## orthorhombic ordered Ta₂.₅Nb₂.₅Mn (Pmmm)
r²SCAN results
density of states within about 0.4 eV of the Fermi energy: 0.985 states/eV per atom

## trigonal InGa₇Se₇S (P3m1), (0001) biaxial strain, ε = +2%
rev-vdW-DF2 results
V/N: 25.8 Å3/atom

## hexagonal Mg-Ag-Al compound Mg₂AgAl (P6₃/mmc), keeping the Mg₂CuAl lattice
TPSS results
theoretical E_gap: 0.00 eV

## monoclinic calcium oxide CaO₄ (P2/m)
RPA@r²SCAN results
enthalpy of formation: -1.05 eV/atom

## CoNiP (P4/nmm), +3% biaxial strain in the (100) plane, other dimensions held
PBEsol+DMFT results
largest long-lived d-shell local moment in the paramagnetic state: 0.106 Bohr magnetons
maximum instantaneous local moment of a d shell: 1.410 Bohr magnetons
mass enhancement m*/m: 1.366

## orthorhombic iron gold fluoride FeAu₃F₇ (Cmmm)
GGA-PBEsol results
enthalpy of formation: -0.98 eV/atom

## orthorhombic H₅NCl₂ (Imm2)
HSE06+D3 results
a-axis length: 5.467 Å
lattice constant b: 5.944 Å
lattice constant c: 6.858 Å
theoretical density: 1.340 g/cc
average nearest-neighbor distance: 1.218 Å
shortest N nearest-neighbour distance: 1.027 Å

## monoclinic Mo-Ir-Pt compound MoIr₃Pt₂ (C2/m), keeping the MoIr₃Co₂ lattice
GGA-PBEsol results
average nearest-neighbor distance: 2.607 Å
mean distance d_avg of the 12 nearest atoms from the Pt site: 2.648 Å

## hexagonal Bi₂Ge₃O₉ (P6₃/m)
r²SCAN0 results
theoretical minimum direct band gap: 5.485 eV

## rhombohedral Ga₆AlN₆As (R3m), pressurized to 2 GPa
optB88-vdW results
density of states within about 0.4 eV of the Fermi energy: 0.132 states/eV per atom

## Hg2CuTi-type Mn₂CoGe, uniaxially strained by +2.4% along [110]
r²SCAN results
total magnetic moment per atom: 1.80 μB/atom
experimental value: unstrained Mn2CoGe (F-43m): saturation moment per atom 0.7475 μB (polycrystal, 5 K, SQUID)

## orthorhombic Pt-Ag-Cu compound PtAg₃Cu₄ (Pmm2), (100) biaxial strain, ε = +1%
GGA-PBEsol results
V/N: 13.9 Å3/atom

## cubic strontium tin sulfide SrSnS₃ (Pm3̄m)
GGA-PBEsol results
density of states within about 0.2 eV of the Fermi energy: 0.426 states/eV per atom

## tetragonal La-Rh-In-Pb compound La₂RhIn₄Pb₂ (I4/mmm)
r²SCAN results
enthalpy of formation: -0.64 eV/atom

## tetragonal Sc₂Bi₂TeSe (P4mm), (100) biaxial strain, ε = +1%
PET-OMAD-S (machine-learned potential) results
strain energy per atom: 1.288 meV atom⁻¹
average of the two in-plane principal stresses (tension taken as positive): 0.807 GPa

## rhombohedral magnesium lanthanum tantalum oxide Mg₂LaTaO₆ (R3̄), pressurized to 5 GPa
r²SCAN results
median photon energy of the optical transitions: 9.065 eV

## cubic barium cerium tin oxide Ba₂CeSnO₆ (Fm3̄m)
GGA-PBEsol results
V/N: 15.5 Å3/atom

## rhombohedral Ag₆AsPO₈ (R3), (101̄0) biaxial strain, ε = -3%
HSE06 results
theoretical minimum direct band gap: 1.661 eV

## monoclinic lithium manganese bromide Li₂MnBr₅ (Cm)
GGA-PBEsol results
effective mass of electrons: 0.80 m_e

## trigonal Pb₅SnS₅Te (P3m1), (0001) biaxial strain, ε = -1.5%
LDA results
density of states within about 0.4 eV of the Fermi energy: 0.074 states/eV per atom

## orthorhombic strontium gallium silicide Sr₄GaSi₃ (Pmm2), under uniaxial strain of +1% in the [001] direction, other dimensions fixed
MS-B86bl results
theoretical E_gap: 0.00 eV

## rhombohedral Ba-Sr-Ir-Mg compound BaSrIrMg (R3m), (0001) biaxial strain, ε = -2.4%
r²SCAN results
density of states within about 0.2 eV of the Fermi energy: 0.762 states/eV per atom
strain energy per atom: 11.35 meV atom⁻¹
average of the two in-plane principal stresses (tension taken as positive): -2.033 GPa

## tetragonal Y-Hf-Ni compound YHfNi₂ (P4/mmm)
SOGGA results
lowest zone-center optical phonon frequency (negative if imaginary): 78.43 cm⁻¹

## cubic zirconium nickel antimonide ZrNi₄Sb (F4̄3m), (001) biaxial strain, ε = +1.2%
GGA-PBEsol results
total magnetic moment per atom: 0.16 μB/atom